First-principles data

Sc4TeSe5 in C2 by DFT-r2SCAN => formation energy -1.8 eV per atom
vacancy-ordered double perovskite Rb₂TiBr₆ by DFT-PBEsol => formation energy -1.7 eV per atom; vs observed: formation enthalpy = -1517 kJ/mol
La₃NbO₇ in C222₁, No. 20 by DFT (LDA) (remark: doubtful: it includes the strain energy of another functional's geometry) => formation energy -3.6 eV per atom
CoAl in P3m1, No. 156 by DFT-r2SCAN => formation energy -0.1 eV per atom; vs observed: CoAl (Pm-3m): formation enthalpy = -108 kJ/mol (give or take 0.03, by calorimetry, though another measurement gave -0.694 eV)
Zr₆RuIn in R-3, No. 148 by DFT-r2SCAN => formation energy -0.3 eV per atom
Sn₂TeS₆ in P-31m, No. 162 by TM (remark: doubtful: it includes the strain energy of another functional's geometry) => formation energy -0.4 eV per atom
V₂CuGa in P2₁/m, No. 11 by vdW-DF3-opt1 (remark: doubtful: it includes the strain energy of another functional's geometry) => formation energy -0.1 eV per atom
K₂Rb₂CdP₂ in R3m, No. 160 by DFT-r2SCAN => formation energy -0.4 eV per atom
Ba₂H₂Br₃Cl in Pm, No. 6 by DFT-r2SCAN => formation energy -2.0 eV per atom
ZrPtSe₄ in C2/m, No. 12, free-standing 2D crystal, 1 monolayer by DFT (LDA) (remark: doubtful: it includes the strain energy of another functional's geometry) => formation energy -0.8 eV per atom
Fr₃KBr₂Cl₂ in Cmmm, No. 65 by DFT-r2SCAN => formation energy -2.1 eV per atom
GeSbTe₃ in P2₁/m, No. 11 by revTPSS (remark: doubtful: it includes the strain energy of another functional's geometry) => formation energy -0.1 eV per atom
FeTlO₃ in R-3, No. 148 by SCAN (remark: not the ground state; doubtful: it includes the strain energy of another functional's geometry) => formation energy -1.2 eV per atom
TiTa₂Ru₅Al₂ in P4/mmm, No. 123 by r²SCAN+rVV10 (remark: doubtful: it includes the strain energy of another functional's geometry) => formation energy -0.7 eV per atom
Cu2PSe4 in I-42m by DFT (LDA) (remark: doubtful: it includes the strain energy of another functional's geometry) => formation energy -0.1 eV per atom
Ni₃Fe₃Cu₂ in Cmmm, No. 65 by DFT-HSE06 => formation energy 0.0 eV per atom
CaPtAl in P-62m, No. 189 by DFT-PBEsol => formation energy -0.9 eV per atom
RhSb in Pnma, No. 62 by vdW-DF3-opt1 (remark: doubtful: it includes the strain energy of another functional's geometry) => formation energy -0.5 eV per atom
ScV3O6 in R3 by DFT-PBEsol => formation energy -2.6 eV per atom
Y₅Bi₄Sb in Immm, No. 71 by SCAN (remark: doubtful: it includes the strain energy of another functional's geometry) => formation energy -1.1 eV per atom
EuIrPt in Imma, No. 74 by mBEEF (remark: doubtful: it includes the strain energy of another functional's geometry) => formation energy -0.8 eV per atom
CuTiGe in I4/mmm, No. 139 by DFT-r2SCAN => formation energy -0.5 eV per atom
InPS₃Se in P1, No. 1 by TM (remark: doubtful: it includes the strain energy of another functional's geometry) => formation energy -0.4 eV per atom
Mg₄LaCePtCu in Amm2, No. 38 by DFT-HSE06 (remark: doubtful: it includes the strain energy of another functional's geometry) => formation energy -0.6 eV per atom
MnTi₂S₄ in C2/m, No. 12 by DFT-r2SCAN (remark: doubtful) => formation energy -1.5 eV per atom
Y₃C₂ in P-3m1, No. 164 by DFT-PBEsol => formation energy -0.3 eV per atom
FrRb₂Br₃ in P-3m1, No. 164 by SG4 (remark: doubtful: it includes the strain energy of another functional's geometry) => formation energy -1.7 eV per atom
ordered BaMg₀.₂₅Cd₀.₇₅ in Im-3m, No. 229 by DFT (LDA) (remark: doubtful: it includes the strain energy of another functional's geometry) => formation energy -0.2 eV per atom
Cr₃Mo₃Ge₂ in R32, No. 155 by DFT-r2SCAN => formation energy 0.0 eV per atom
SrCaPdNiAs₄ in P1, No. 1 by MACE-MPA-0 (machine-learned potential) => formation energy -0.7 eV per atom
Mg3AuAg2 in P4/mmm by r²SCAN+rVV10 (remark: doubtful: it includes the strain energy of another functional's geometry) => formation energy -0.3 eV per atom
LaScP in I4/mmm, No. 139 by r²SCAN+SOC (remark: doubtful: it includes the strain energy of another functional's geometry) => formation energy -1.2 eV per atom